Computed values

NbCl5 [P63/mmc] by MS0 (remark: doubtful) → electron band mass 5.05 m0
SnThTe3 [P2_1/m] by PBEsol → electron band mass 0.78 m0
zinc-blende CdSe [F-43m], ε_biax = +2.4% in the (110) plane, all other strains zero by r2SCAN → electron band mass 0.09 m0 [lab value: CdSe (F-43m): electron mass = 0.119 m_e (film, doped, 10.5 nm, 4.2 K, cyclotron resonance)]
Pb5SiO8 [P-1] by LAK (remark: doubtful) → electron band mass 1.42 m0